DFT results

* AuCaBaP (F-43m): HSE12s theoretical band gap 0.8 eV
* silicon carbide (P3m1), under biaxial strain of +1.5% in the (11-20) plane: r2SCAN theoretical band gap 2.0 eV [experimental value: unstrained SiC (4H): band gap = 3.2 eV (approximate value)]
* PbLiCl3 (Pm): HSE06 theoretical band gap 4.6 eV
* CuSrO6I (P312), uniaxial [1-100] strain of +1.5%, laterally clamped: HISS theoretical band gap 3.4 eV
* molybdenum trioxide (P6_3), under biaxial strain of -2.4% in the (10-10) plane: HSE06 theoretical band gap 3.4 eV [experimental value: unstrained MoO3 (orthorhombic alpha-MoO3, Pnma): band gap = 3.2 eV]
* VMgPO2F8 (Cm): SCAN theoretical band gap 2.5 eV
* ordered In0.6Al0.4As0.6Sb0.4 (R3m), under biaxial strain of +3% in the (10-10) plane: HSE12s+SOC theoretical band gap 0.0 eV
* AuAlSiSe4 (I-4): HSE06 theoretical band gap 2.2 eV
* Ag2ScMg (Fm-3m): HSE06 theoretical band gap 0.0 eV
* Rb2HfBr6 (Fm-3m), on the lattice of Rb2HfCl6: HSE06 theoretical band gap 4.2 eV
* Cu3PS4 (Pmn21), +1.6% biaxial strain in the (001) plane, other dimensions held: B3PW91 theoretical band gap 2.6 eV
* Al2GaN3 (C222): DSH theoretical band gap 5.2 eV [experimental value: Al2GaN3 (alloy, P63mc): band gap = 4.87 eV (film, optical transmittance and reflectance)]
* SrMgPd2Zn (I-4m2): AM05 theoretical band gap 0.0 eV
* D019 Fe3Ga (P63/mmc): PBEsol theoretical band gap 0.0 eV
* lanthanum oxyselenide (I4/mmm), +1% biaxial strain parallel to (001), zero out-of-plane strain: MS1 theoretical band gap 3.0 eV
* AlCuPt2 (I4/mmm): LDA theoretical band gap 0.0 eV